| Compound | Space group | System | Theory | Remark | Result | experiment |
|---|---|---|---|---|---|---|
| Sr2Pd | #62 | - | DFT-PBEsol | - | density of states within about 0.4 eV of the Fermi level 0.517 states/eV per atom | - |
| CaCo4As2 | - | (100) thin film, thickness t ≈ 14 Å (ordered-cell indices), Sb substitution at the outermost As sites | DFT-PBEsol | - | mean distance to the nearest neighbour 2.407 Å; height between the outermost atoms 14.83 Å; distance from a replaced site to the nearest atom of the rest of the film 2.455 Å | - |
| Mg5Sn2(110) | #72 | 13.1 Å thick | DFT (r2SCAN) | - | mean distance to the nearest neighbour 2.973 Å; distance between the film's outermost nuclei 11.59 Å; shortest distance between two atoms 2.899 Å | - |
| MgAu8Al2(110) | #12 | 7.7 Å thick | hybrid DFT (HSE06) | - | calculated band gap 0.00 eV | - |
| Pt2In3 | #164 | Al on the Pt site, 1 out of 12 | DFT (r2SCAN) | - | density of states within about 0.4 eV of the Fermi level 0.233 states/eV per atom | - |
| SrCa2Zn2Ga2(11-20) | #166 | 4.5 Å thick | DFT (r2SCAN) | - | work function 2.91 eV | - |
| Sc3CoIn2(110) | #123 | 4.5 Å thick | DFT (r2SCAN) | - | density of states within about 0.2 eV of the Fermi level 0.658 states/eV per atom; spin polarisation near the Fermi level -19.39 %; largest spin moment on one atom 1.431 μB | - |
| In2AlN3 | P-3m1 | - | OFR2 | - | calculated smallest direct gap 1.225 eV | - |
| NbMo3Se4Te4 | #156 | Cr on the Mo site (next to 6 Se), 1 out of 9 | r2SCAN+rVV10 | doubtful: the cells may be in different spin or electronic states, so their differences needn't come from the stated change | lattice constant a 3.472 Å; change in volume per atom 0.561 % | - |
| tungsten dichloride dioxide | #9 | - | hybrid DFT (HSE06) | - | calculated band gap 3.21 eV | band gap = 2.8 eV (UV-vis diffuse reflectance) |
| Ru5RhPt2(11-20) | #156 | 6.8 Å thick | MS0 | doubtful: it includes the strain energy of another functional's geometry | surface energy 3.18 J/m2 | - |
| Lu2FeS4 | Fd-3m | Au substituting for Fe, 1 in 4 | hybrid DFT (HSE06) | - | density of states within about 0.4 eV of the Fermi level 0.009 states/eV per atom; net spin moment of the cell 13 μB; largest spin moment on one atom 3.973 μB | - |
| Ni2Cu3Al4In | #8 | - | MACE-MPA-0 (machine-learned potential) | - | shear modulus (Hill average) 52.84 GPa; Young's modulus (Hill average) 137.9 GPa; highest zone-centre vibration of the computed cell 332.5 cm⁻¹; energy of mixing from Ni2Cu3Al5 and Ni2Cu3In5 in the Cm structure 54.24 meV/atom; Poisson's ratio (Hill average) 0.305; longitudinal speed of sound in a polycrystal 5.532 km/s | - |
| Zr2CoGa | P21/m | (010) surface, 7.5 Å film | hybrid DFT (HSE06) | - | density of states within about 0.2 eV of the Fermi level 0.585 states/eV per atom | - |
| NiPt | P2/m | neutral Pt vacancy (site 2 of 3), 36-atom cell | v2-sregTM | - | density of states within about 0.4 eV of the Fermi level 1.192 states/eV per atom; spin polarisation near the Fermi level -47.18 %; net spin moment of the cell 19.19 μB; largest spin moment on one atom 0.864 μB | - |
| ZrSc7Pt4Zn2 | #166 | far configuration | r2SCAN+rVV10 | - | density of states within about 0.4 eV of the Fermi level 0.650 states/eV per atom | - |